Calculated properties

Crystal; Symmetry; Case; expt.; Method; Remark; Result
orthorhombic Hf₂SnO₆; Immm, no. 71; -; -; MACE-MPA-0 (machine-learned potential); -; formation energy -2.96 eV per atom
orthorhombic GaAl₂P₃; Imm2, no. 44; lattice fixed to that of GaAl₂As₃; -; HSE06@PBE; -; computed direct band gap 2.293 eV
rhombohedral AgCrS₂; R3m, no. 160; ε_biax = -1% in the (0001) plane; -; PBEsol; without LO-TO splitting; highest-frequency Γ mode without LO–TO splitting 382 1/cm
orthorhombic PbTaNb₂O₆; Amm2, no. 38; -; -; MACE-MPA-0 (machine-learned potential); -; atomic volume 13.5 Å³ per atom
InGaAlSb3; Cm; -; -; LDA; -; computed bandgap energy 0.39 eV
fluorite-type NiSi₂; -; biaxially strained by +3% in the (001) plane, cell otherwise fixed; -; GFN1-xTB (tight binding); -; "E_strain 14.92 meV/atom; mean biaxial stress (tension positive) 4.849 GPa"
NiAuSn8; C222; +4.5% uniaxial strain along [001]; -; PBE; -; "a 6.466 Å; length of lattice vector b 11.53 Å; c-axis lattice parameter 6.853 Å; mass density 7.837 g cm⁻³; average nearest-neighbor distance ⟨d_NN⟩ 2.779 Å; shortest Au–X distance (X in the first shell) 2.962 Å"
hexagonal La₂O₃; P6/mmm, no. 191; relaxed from P-62m; La2O3 (P-3m1): band gap 5.4 eV; PW91; -; computed bandgap energy 1.54 eV
cubic Cs₂RuCl₆; Fm-3m, no. 225; +0.75% [001] uniaxial strain; -; PBEsol; -; "maximum site-projected spin moment 1.373 Bohr magnetons; E_strain 0.005 meV/atom; uniaxial stress σ (positive in tension) 0.102 GPa"
BaTiO3; Pm; +1.5% biaxial strain in the (001) plane; unstrained BaTiO3 (R3m): volume 12.84 Å³/atom (diffraction); PBEsol; -; atomic volume 13.0 Å³ per atom
CdHgSeTe; Pmm2; -1% biaxial strain in the (001) plane; -; PET-OMat-S (machine-learned potential); -; atomic volume 33.2 Å³ per atom
MgZnF4; Cmmm; -; -; PBE; -; bulk modulus B 96 GPa
GaS; -; ultrathin sheet, uniaxially strained in-plane by +1.5%, normal to a shortest lattice vector; -; HSE06@PBE; -; EA 3.51 eV
AsI3; -; sheet, +0.5% biaxial strain in its plane; -; PBE+D3(BJ); -; E_vac − E_VBM 6.22 eV
orthorhombic PdS₂; -; ε_biax = -1.5% in the (001) plane; unstrained PdS2 (Pbca): volume 18.99 Å³/atom (diffraction); rev-vdW-DF2; -; atomic volume 19.0 Å³ per atom
α-SrSi₂; -; -; Debye temperature 380 K (polycrystal, from elastic constants, quoted from Hashimoto et al.); PBE; -; Debye temperature from elastic constants 352.4 K